Computed values

Al$_{5}$NAs$_{3}$Sb (Cm) by PET-OMAD-S (machine-learned potential) => cell volume per atom 21 Å3/atom
MgHgZn$_{2}$Te$_{4}$ (I$\bar{4}$) by PET-MAD-S 1.6+D3(BJ) (machine-learned potential) => cell volume per atom 31 Å3/atom
ScIn$_{3}$GaN$_{5}$ (Imm2) by DFT (PBEsol) => cell volume per atom 14 Å3/atom
Y$_{2}$PbTe$_{4}$ (C2/m) by DFT (PBEsol) => cell volume per atom 35 Å3/atom
SnCdSe$_{2}$ (R3m) by HSE06+D3 (remark: doubtful: two programs disagree under rev-vdW-DF2) => cell volume per atom 31 Å3/atom
CsIO$_{3}$ (Pmn2$_{1}$) by DFT (r2SCAN) => cell volume per atom 20 Å3/atom [observed: CsIO3 (R3m): volume 20.37 Å³/atom (296 K, diffraction)]
V$_{5}$Se$_{2}$S$_{2}$ (C2/m) by DFT (PBEsol) => cell volume per atom 14 Å3/atom
delafossite RhPdO$_{2}$ by PET-OMat-S (machine-learned potential) => cell volume per atom 12 Å3/atom